Simulation summary

- tetragonal Ti₂FePtSb₂ in I-42d, no. 122: evGW0@r²SCAN calculated band-gap energy 1.05 eV
- Ca2Cu3 in P-3m1, (11-20) surface, 8.2 Å film: DFT-PBEsol density of electronic states g(E) within roughly 0.2 eV on either side of the Fermi level 0.569 states/eV per atom
- rhombohedral AcCuF₆(11-20) surface in R-3m, no. 166, 3.6 Å thick film: hybrid DFT (HSE06) total magnetic moment per atom 0.25 Bohr magnetons per atom
- monoclinic CoPSe(100) surface in P2₁/c, no. 14, 11.1 Å thick film: HISS electron affinity χ 4.25 eV
- Ni2CuIn in I-4m2, neutral Ni vacancy (site 2 of 2), 32-atom cell: DFT (r2SCAN) density of electronic states g(E) within roughly 0.4 eV on either side of the Fermi level 0.690 states/eV per atom
- GaAlSeS in P3m1, neutral S interstitial, 36-atom cell, from the pure elements: MACE-MPA-0+D3(BJ) (machine-learned potential) formation energy E_f 1.22 eV
- tetragonal CrCo₃(100) surface in I4/mmm, no. 139, 3.5 Å thick film: DFT (r2SCAN) electron work function 4.13 eV
- MgZr, (001) film, about 10 Å thick ({100} on the underlying cubic axes), with Zn for the outermost Mg: DFT (r2SCAN) density of electronic states g(E) within roughly 0.2 eV on either side of the Fermi level 1.038 states/eV per atom
- Bi2Se3O10 in C2/c, Sb substituting for Se (3-fold site), 1 in 6: SevenNet-0 (machine-learned potential) substitutional energy -1.05 eV
- orthorhombic CaIrO₃(110) surface in Cmcm, no. 63, 12.1 Å thick film: DFT (r2SCAN) calculated band-gap energy 0.00 eV [measured: bulk CaIrO3 (post-perovskite, Cmcm): band gap 0.34 eV (resistivity)]
- monoclinic Be₂HgZn₃S₆ in C2, no. 5: PET-MAD-S 1.6+D3(BJ) (machine-learned potential) lowest zone-center optical phonon frequency (negative if imaginary) 51.41 cm^-1
- cubic perovskite SrFeO3 in Pm-3m, In substituting for Fe, 1 in 7: MS-B86bl density of electronic states g(E) within roughly 0.4 eV on either side of the Fermi level 0.174 states/eV per atom, spin polarisation in the vicinity of the Fermi level -9.81 %, net magnetic moment of the simulation cell (spin only) 22.69 Bohr magnetons, maximum site-projected spin moment 3.142 Bohr magnetons
- hexagonal CsSnBi(10-10) surface in P6₃mc, no. 186, 11.9 Å thick film: N12 electron work function 2.61 eV
- cubic MnTiF₆(001) surface in Fm-3m, no. 225, 4.0 Å thick film: DFT-PBEsol maximum site-projected spin moment 4.221 Bohr magnetons
- Li₂TeI₆, atomically thin sheet: PBEsol+D3 electron affinity χ 4.24 eV
- TiPdNiAu, (100)-oriented slab, about 8 Å thick, with silver in place of the outermost gold: DFT (r2SCAN) (remark: doubtful: the cells may be in different spin or electronic states, so their differences needn't come from the stated change) density of electronic states g(E) within roughly 0.2 eV on either side of the Fermi level 0.577 states/eV per atom
- trigonal PdNiCuIn₂ in P3m1, no. 156: DFT (LDA) density of electronic states g(E) within roughly 0.4 eV on either side of the Fermi level 0.472 states/eV per atom
- monoclinic Na₅RuO₄ in C2/m, no. 12: hybrid DFT (HSE06) maximum site-projected spin moment 2.331 Bohr magnetons
- Nb6Mo5Ru in Immm, (001) surface, 6.8 Å film: HISS calculated band-gap energy 0.00 eV
- tetragonal TbNi₂B₂C(100) surface in I4/mmm, no. 139, 7.0 Å thick film: HSE12 (remark: doubtful: it includes the strain energy of another functional's geometry) E_surf 2.30 J/m^2
- hexagonal Ga₂TeSe in P6₃mc, no. 186, atomically thin sheet, 3 monolayers: HSE06+D3 calculated minimum direct energy gap 1.424 eV, hole eff. mass (directional harmonic avg.) 0.203 m_e [measured: GaTe0.5Se0.5 (alloy, monoclinic, C2/m): band gap 1.8 eV (nanostructure, photoluminescence)]
- trigonal AlNbCN in P3m1, no. 156: hybrid DFT (HSE06) density of electronic states g(E) within roughly 0.4 eV on either side of the Fermi level 0.122 states/eV per atom
- wolframite InTaO₄ in P2/c, no. 13, yttrium substitutional on tantalum (YTa), on 1 of 4 sublattice sites: DFT-PBEsol net magnetic moment of the simulation cell (spin only) 2 Bohr magnetons, maximum site-projected spin moment 0.310 Bohr magnetons
- tetragonal Ba₄SbTe₂Cl(100) surface in I4/mmm, no. 139, 13.7 Å thick film: DFT (r2SCAN) electron affinity χ 2.35 eV